Measurements on BiNbO4 (Pnna) find a highest zone-centre phonon of 894 cm⁻¹ (powder, Raman scattering at room temperature). We ran DFT (PBEsol) on bismuth orthoniobate (I41/a, no. 88) (remark: without LO-TO splitting) and found that its highest Γ-point phonon frequency is 769 cm⁻¹.
We ran r2SCAN meta-GGA on cesium lead fluoride (CsPb2F5) (I4/mmm, no. 139) (-1.6% strain applied along the [100] axis) (remark: without LO-TO splitting) and found that its highest Γ-point phonon frequency is 299 cm⁻¹.
We ran HSE06 hybrid DFT on intermetallic MgIrGa (I4mm, no. 107) ((001) in-plane biaxial strain of +2%) (remark: without LO-TO splitting) and found that its highest Γ-point phonon frequency is 330 cm⁻¹.
Experiment gives unstrained Se (P3221) a highest zone-centre phonon of 237 cm⁻¹ (Raman-active A1 mode). We ran vdW-DF2 on t-elemental selenium ((10-10) in-plane biaxial strain of -1.5%) (remark: without LO-TO splitting) and found that its highest Γ-point phonon frequency is 199 cm⁻¹.
When Al2N (R-3m) is calculated with HSE06+D3(BJ) (remark: without LO-TO splitting), the highest Γ-point phonon frequency is 629 cm⁻¹.
We ran DFT (PBEsol) on intermetallic WRh (Pmma, no. 51) (remark: without LO-TO splitting) and found that its highest Γ-point phonon frequency is 224 cm⁻¹.
When intermetallic LaAg2Al2 (I4/mmm, no. 139) (+1% strain applied along the [110] axis) is calculated with r2SCAN meta-GGA (remark: without LO-TO splitting), the highest Γ-point phonon frequency is 337 cm⁻¹.
We ran r2SCAN meta-GGA on Cd5SSe3Te (R3m, no. 160) (remark: without LO-TO splitting) and found that its highest Γ-point phonon frequency is 275 cm⁻¹.
We ran DFT (PBEsol) on Ba6SSe3Te2 (C2/m, no. 12) (remark: without LO-TO splitting) and found that its highest Γ-point phonon frequency is 162 cm⁻¹.
When Ba2CoZnN (P4/mmm) is calculated with HISS+SOC (remark: without LO-TO splitting), the highest Γ-point phonon frequency is 764 cm⁻¹.
We ran DFT (PBEsol) on ordered InZr0.5Ti0.5 (P4mm, no. 99) (remark: without LO-TO splitting) and found that its highest Γ-point phonon frequency is 216 cm⁻¹.
In experiments on SO2 (Aea2) at ambient pressure, the highest zone-centre phonon is 1322 cm⁻¹ (infrared absorption). We ran r²SCAN+D3(BJ) on sulfur(IV) oxide (P212121, no. 19) (at p = 4 GPa) (remark: without LO-TO splitting) and found that its highest Γ-point phonon frequency is 1324 cm⁻¹.
When intermetallic PdAl2 (Fm-3m, no. 225) is calculated with optB88-vdW (remark: without LO-TO splitting), the highest Γ-point phonon frequency is 265 cm⁻¹.
When intermetallic V2In (I4/mmm, no. 139) ((001) in-plane biaxial strain of -1%) is calculated with N12 (remark: without LO-TO splitting), the highest Γ-point phonon frequency is 296 cm⁻¹.
We ran PET-OMAD-S (machine-learned potential) on Ge5SSe3Te (R3m, no. 160) (remark: without LO-TO splitting) and found that its highest Γ-point phonon frequency is 242 cm⁻¹.
When strontium silver lead sulfide (SrAg2PbS4) (I-42m, no. 121) (+1.5% strain applied along the [100] axis) is calculated with WC (remark: without LO-TO splitting), the highest Γ-point phonon frequency is 316 cm⁻¹.